Calculated properties

rVV10 predicts that CH8N4O4Te (space group P-1) (+2% biaxial strain in the (100) plane) has a theoretical Eg of 2.40 eV.
HSE06 predicts that Ca₂ZrPbO₆ (space group P2₁/c) (on the lattice of Sr2ZrPbO6) has a median optical transition energy of 8.261 eV.
r²SCAN+D3(BJ) gives MoTe2 (space group P21/m) (at 0.5 GPa) a mean atomic volume of 25.3 Å^3/atom. Experimentally, MoTe2 (P63/mmc) at ambient pressure has a volume of 24.96 Å³/atom (diffraction).
r2SCAN gives IrAl8 (space group I4/mmm) (-0.75% biaxial strain in the (110) plane) a mean atomic volume of 15.1 Å^3/atom.
PBEsol gives Sr₂ZrBiO₆ (space group P2₁/c) (+0.75% uniaxial strain along [010]) a D(E) averaged from about 0.4 eV below to about 0.4 eV above EF of 0.209 states/eV per atom, a total energy per atom referenced to zero strain of 0.372 meV per atom and a longitudinal stress in uniaxial tension (+) or compression (−) of 1.237 GPa.
SOGGA predicts that TiFeO₃ (space group R-3c) (remark: not the ground state) has a magnetic moment of 0.80 μ_B/atom.
r2SCAN gives MnNi₅Ga₄ (space group P4/mmm) (at 20 GPa) a lattice parameter a of 2.815 Å, a cell parameter along the c axis of 13.80 Å, a volumetric mass density of 9.521 g/cm^3, an average nearest-neighbor distance of 2.416 Å, a smallest first-neighbour distance of nickel of 2.404 Å and a distance from nickel to the furthest atom in its first coordination sphere of 2.818 Å.
PBEsol gives Cs₄Ag₄Tl₄BiSb₃ (space group R3m) a ΔEf of -0.20 eV/atom.
PET-MAD-S 1.6 (machine-learned potential) predicts that BaSb₃ (space group P2₁/c) (-3.6% biaxial strain in the (001) plane) has a mean atomic volume of 35.8 Å^3/atom.
r2SCAN predicts that MgGeTe₂ (space group P4/mmm) has a stiffness matrix element C44 of 27.72 GPa, a VRH Poisson's ratio of 0.219, a polycrystalline longitudinal elastic wave velocity vl of 4.335 km/s, a S-wave velocity of the polycrystalline material of 2.599 km/s and a Debye characteristic temperature from elastic data of 287.4 K.
HSE06 predicts that Pd2Zn3 (space group P-3m1) (+3% biaxial strain in the (0001) plane, other dimensions held) has a theoretical Eg of 0.00 eV.
r2SCAN gives Sc₂HfZr₃Zn₆ (space group I4mm) (+2% biaxial strain in the (001) plane, other dimensions held) an average nearest-neighbor distance of 2.896 Å, a smallest first-neighbour distance of zirconium of 2.892 Å and a distance from zirconium to the furthest atom in its first coordination sphere of 2.938 Å.
HSE06 predicts that Ti6VCrMn8 (space group I4/mmm) has a ΔEf of 0.65 eV/atom.
HSE06 predicts that CdAl₄Sb₄O (space group R3m) has a theoretical smallest valence-to-conduction band gap at the same k-point of 0.536 eV and a reciprocal of the direction-averaged inverse hole effective mass of 0.221 m0.
HSE06 gives MnFe₂In (space group P4/mmm) a D(E) averaged from about 0.2 eV below to about 0.2 eV above EF of 0.409 states/eV per atom, a near-EF spin polarization of -43.46 % and a largest local magnetic moment (spin contribution) of 4.114 Bohr magnetons.
vdW-DF-cx predicts that C7H4NiO2S7 (space group C2/c) (at 4 GPa) has a theoretical Eg of 0.31 eV.